Calculated properties

crystal	space group	system	functional	cell volume per atom [A^3/atom]	lab value
Heusler SnCo2Ti	Fm-3m	-	vdW-DF-C09	13.7	volume = 13.91 Å³/atom (diffraction)
orthorhombic CuTi	Amm2	-3% [100] uniaxial strain	r²SCAN	14.2	unstrained CuTi (P4/mmm): volume = 14.08 Å³/atom (diffraction)
TaVC2	R-3m	-	GGA-PBEsol	9.9	-
orthorhombic HfSnO4	Pmn21	-	MACE-MPA-0 (machine-learned potential)	12.7	-